DFT results

## Bi3(TeO6)(BO3) [P6_3, hexagonal]
revTPSS results
average volume per atom: 14.0 Å³/atom
expt.: volume = 13.97 Å³/atom (293 K, diffraction)

## BaIn2O4 [P21/c]
GGA-PBEsol results
formation energy from the elements: -1.97 eV/atom

## orthopyroxene-type MnGeO3
r²SCAN+D3 results
remark: D3 may have made this false
a: 5.445 Å
b: 19.251 Å
c: 9.196 Å
expt.: a = 5.437, b = 19.245, c = 9.228 Å (diffraction, on the paper's own axes)

## ferroelectric LiNbO3 [R3c, rhombohedral]
r²SCAN+D3 results
elastic stiffness constant C33: 247 GPa
elastic stiffness constant C44: 64.2 GPa
elastic stiffness constant C66: 74.9 GPa
expt.: C33 = 245 GPa (trigonal, single crystal, 298 K), C44 = 60 GPa (single crystal, constant field), C66 = 75 GPa (single crystal, constant electric field)

## Heusler Ni2MnSn [Fm-3m, cubic]
PBE0 results
average volume per atom: 13.8 Å³/atom
expt.: volume = 13.85 Å³/atom (diffraction)

## NaI [Fm-3m]
GGA-PBE results
electronic dielectric constant: 3.33
expt.: electronic permittivity = 2.93

## B20 MnSi [P2_13, cubic]
LAK results
average volume per atom: 12.2 Å³/atom
expt.: volume = 11.82 Å³/atom (diffraction)

## MgFe2O4 [Imma]
r²SCAN+D3 results
remark: D3 may have made this false; the highest of several in any direction; with HSE06's ε∞
zone-center LO phonon frequency: 751 cm-1